Compound  Symmetry  System  experimental value  Method  Atomic volume [Å³ per atom]
orthorhombic KBiHf2O6  #38  ε_biax = -0.75% in the (100) plane  -  GGA-PBEsol  14
trigonal SiSn  #156  ε_biax = +3% in the (0001) plane  -  GGA-PBE  29
monoclinic Pt3NiGeSi3  #6  -  -  PET-OMat-S (machine-learned potential)  15
tetragonal BaPbZr2O6  #123  -  -  GGA-PBE  15
tetragonal ZrTi4N5  #87  uniaxial [100] strain of -1.5%  -  MACE-MPA-0 (machine-learned potential)  10
trigonal K3NaCr2O8  #164  ε_biax = +1% in the (10-10) plane  unstrained K3NaCr2O8 (P-3m1): volume 15.96 Å³/atom (diffraction)  CHGNet 0.3.0 (machine-learned potential)  17
CoNiCu2  Imm2  -  -  EAM (force field)  11
monoclinic Ir2Ni2SiGe3  #6  P = 4 GPa  -  GGA-PBE  14
orthorhombic Ga5AlAs6  #21  ε_biax = -1% in the (001) plane  -  MACE-MPA-0 (machine-learned potential)  23
MgNiTe2  P-4m2  -  -  GGA-PBEsol  27
antiperovskite Ca3SnO  Pm-3m  -  volume 22.59 Å³/atom (diffraction)  GGA-PBE  23
cubic Ti  #225  uniaxial [110] strain of +0.8%  unstrained Ti (P63/mmc): volume 17.66 Å³/atom (diffraction)  GGA-PBEsol  17
tetragonal TiWN2  #123  -  -  GGA-PBEsol  10
rhombohedral ScBiAl2O6  #146  uniaxial [0001] strain of +0.8%  -  MACE-MPA-0 (machine-learned potential)  11
tetragonal Tc2FeAs  #82  -  -  GGA-PBE  14
trigonal ZnAl2SiO6  #164  P = 1.5 GPa  -  MACE-MPA-0+D3(BJ) (machine-learned potential)  10
orthorhombic TaRuRhCo  #47  uniaxial [010] strain of +1.5%  -  GGA-PBEsol  13
wurtzite CuI  -  -  volume 28.51 Å³/atom (diffraction)  GGA-PBEsol  26
MgZn5O6  P-4m2  -  -  SevenNet-l3i5 (machine-learned potential)  12
monoclinic Si8CGe7  #5  -  -  GGA-PBEsol  20
tetragonal Ba2HfPbO6  #123  -  -  r²SCAN+SOC  15
CrSi2-type HfSn2  -  ε_biax = -1.2% in the (0001) plane  -  r²SCAN  22
FeCoB  Pbcm  -  -  MACE-MPA-0 (machine-learned potential)  9
Fe4Co5Zn3O16  P-4m2  -  -  PBE+U  10
cubic Ti2CrPt  #225  -  -  GGA-PBEsol  14
monoclinic Mg2ZnO3  #12  ε_biax = -3% in the (001) plane  -  rigid-ion Morse (force field)  9
hexagonal Sc2GaAlO6  #187  uniaxial [0001] strain of +0.8%  -  SevenNet-l3i5 (machine-learned potential)  11
orthorhombic MoCoCu2  #38  uniaxial [100] strain of +1%  -  GGA-PBE  13
tetragonal CaZnO2  #115  -  -  rigid-ion Morse (force field)  15
orthorhombic ZrHf2O6  #21  P = 1.5 GPa  -  GGA-PBEsol  24
HFeO2  Cmcm  -  HFeO2 (Cmc21): volume 9.31 Å³/atom (diffraction)  LDA  7
Cu2S  P43212  -  volume 15.02 Å³/atom (diffraction)  MACE-MPA-0 (machine-learned potential)  15